With r²SCAN+SOC, we obtain for B$_5$N$_2$P$_2$Sb (R3m) a formation energy from the elements of 0.16 eV atom⁻¹.

With optB88-vdW, we obtain for ZrPt$_2$Se$_4$Te$_2$ (P3m1) a formation energy from the elements of -0.65 eV atom⁻¹.

Calculations on NaSnP (P6$_3$mc) with rev-vdW-DF2 yield a formation energy from the elements of -0.33 eV atom⁻¹.

Calculations on ordered SrPdMnSi$_{0.5}$Ge$_{1.5}$ (C2) with optB86b-vdW (remark: doubtful: it includes the strain energy of another functional's geometry) yield a formation energy from the elements of -0.52 eV atom⁻¹.

Calculations on SrCaMgAsSb (Cmc2$_1$) with PET-OMAD-S (machine-learned potential) yield a formation energy from the elements of -1.02 eV atom⁻¹.

Calculations on MnFeNi$_{10}$ (C2/m) with HSE06 hybrid DFT yield a formation energy from the elements of -0.20 eV atom⁻¹.

With PBEsol+D3(BJ), we obtain for zinc nitride (P6$_3$/mmc) a formation energy from the elements of 0.03 eV atom⁻¹. As measured, Zn3N2 (Ia-3) has a formation enthalpy of -43.5 kJ/mol (powder, high-temperature oxide melt drop solution calorimetry).

Calculations on ordered Sn$_{0.375}$Ge$_{0.375}$Si$_{0.25}$ (P3m1) with r2SCAN meta-GGA yield a formation energy from the elements of 0.10 eV atom⁻¹.

Calculations on SnSiC$_3$ (R$\bar{3}$m) with SCAN (remark: doubtful: it includes the strain energy of another functional's geometry) yield a formation energy from the elements of 0.84 eV atom⁻¹.

Calculations on AgIn$_2$Ga (Cm) with DFT (PBEsol) yield a formation energy from the elements of 0.03 eV atom⁻¹.

With DFT-LDA, we obtain for Nb$_4$AuSiC$_2$ (P$\bar{6}$m2) (remark: doubtful: it includes the strain energy of another functional's geometry) a formation energy from the elements of -0.53 eV atom⁻¹.

With HSE06 hybrid DFT, we obtain for ordered KAgSe$_{0.5}$Te$_{0.5}$ (P$\bar{6}$m2) a formation energy from the elements of -0.78 eV atom⁻¹.

Calculations on Hf$_2$TiRu$_3$Al$_6$ (Imm2) with PET-MAD-S 1.6 (machine-learned potential) yield a formation energy from the elements of -0.58 eV atom⁻¹.

Calculations on InAl2NAs2 (I-4m2) with SevenNet-0 (machine-learned potential) yield a formation energy from the elements of -0.38 eV atom⁻¹.

Calculations on Ga$_4$B$_3$P$_7$ (R3m) with r2SCAN meta-GGA yield a formation energy from the elements of -0.24 eV atom⁻¹.

With DFT-LDA, we obtain for La$_3$AuGa$_2$ (P4/mmm) a formation energy from the elements of -0.61 eV atom⁻¹.

With TPSS, we obtain for AuAg$_2$In (Pmmm) (remark: doubtful: it includes the strain energy of another functional's geometry) a formation energy from the elements of -0.11 eV atom⁻¹.

With optPBE-vdW, we obtain for MgSc$_4$C$_2$S (P$\bar{6}$m2) (remark: doubtful: it includes the strain energy of another functional's geometry) a formation energy from the elements of -0.95 eV atom⁻¹.

With DFT (PBEsol), we obtain for Mg4Se3Te (R3m) a formation energy from the elements of -1.10 eV atom⁻¹.

Calculations on SrV$_2$PdO$_8$ (P$\bar{3}$) with r2SCAN meta-GGA yield a formation energy from the elements of -2.18 eV atom⁻¹.

Calculations on Ga$_2$AlSb$_3$ (Cmc2$_1$) with BEEF-vdW yield a formation energy from the elements of -0.15 eV atom⁻¹.

With r²SCAN+D3(BJ)-ATM, we obtain for NaB$_2$NbO$_6$ (R$\bar{3}$) a formation energy from the elements of -2.66 eV atom⁻¹.

With HSE06 hybrid DFT, we obtain for SnMo$_3$Se$_2$Te$_6$ (P3m1) (remark: doubtful: it includes the strain energy of another functional's geometry) a formation energy from the elements of -0.26 eV atom⁻¹.

Calculations on In4AlP4As (Imm2) with DFT-LDA (remark: doubtful: it includes the strain energy of another functional's geometry) yield a formation energy from the elements of -0.27 eV atom⁻¹.